- GaSe (space group P6_3/mmc, No. 194), +2% biaxial strain parallel to (11-20): DFT (LDA) volume 20 A^3/atom [measured: unstrained GaSe (P-6m2): volume 24.14 Å³/atom (diffraction)]
- In3GaP4 (space group Amm2, No. 38), -0.75% biaxial strain parallel to (001): GLLB-SC hole effective mass mh* harmonically averaged over directions 0.210 m0
- Ti3Co3GeSi2 (space group P-6): DFT-PBEsol near-Fermi-level density of states (DOS, window half-width ≈ 0.2 eV) 0.780 states/eV per atom
- CaPdBr6 (space group R-3, No. 148): DFT-PBE formation energy per atom -0.9 eV/atom
- ScGaB2N4 (space group P-42m, No. 111), +1.6% uniaxial strain parallel to [110]: SevenNet-0 (machine-learned potential) volume 9 A^3/atom
- CdGeN2 (space group P2_1/c, No. 14): SevenNet-0 (machine-learned potential) G_VRH 41.46 GPa, Hill-averaged Young's modulus 110.8 GPa, Poisson's ratio νH in the Hill approximation 0.336, longitudinal acoustic velocity (polycrystalline average) 5.242 km/s, isotropic aggregate VS 2.603 km/s, Debye temperature (elastic) 357.0 K
- BaPbZr2O6 (space group Pmm2, No. 25): DFT-PBEsol theoretical energy gap 3.3 eV
- ReAsF (space group P-6m2), at 0.5 GPa: PBE+D3(BJ) volume 15 A^3/atom
- ZnS (space group P3m1): DFT-r2SCAN (remark: without LO-TO splitting) highest optical phonon frequency at Γ 342 cm^-1 [measured: ZnS (F-43m): highest zone-centre phonon 276.9 cm⁻¹ (inelastic neutron scattering at room temperature)]
- SnGe3O8 (space group Cmmm, No. 65), [001] axis strained by -4.5%, remaining dimensions unchanged: DFT-PBEsol theoretical energy gap 1.3 eV
- TiSnS2Se2 (space group Pm): HSEsol theoretical energy gap 0.0 eV
- AlB2N3 (space group Cm, No. 8), +1.2% biaxial strain parallel to (001): rev-vdW-DF2 volume 9 A^3/atom
- Fe2CoNiB4 (space group Pm), -2% biaxial strain in the (001) plane: DFT-PBE theoretical energy gap 0.0 eV
- thiospinel CuV2S4: DFT (LDA) magnetic moment per atom 0.4 μB/atom
- LiPd2FeO4 (space group C2/m, No. 12), +2% biaxial strain parallel to (010): PET-OMat-S (machine-learned potential) energy difference ΔE with respect to the unstrained lattice 7.784 meV atom⁻¹, direction-averaged in-plane stress σip (positive for tension) 5.390 GPa
- Ag2CuSn (space group Pmn2_1, No. 31), -0.5% biaxial strain parallel to (001): DFT-PBEsol near-Fermi-level density of states (DOS, window half-width ≈ 0.2 eV) 0.267 states/eV per atom, energy difference ΔE with respect to the unstrained lattice 0.343 meV atom⁻¹, direction-averaged in-plane stress σip (positive for tension) -0.623 GPa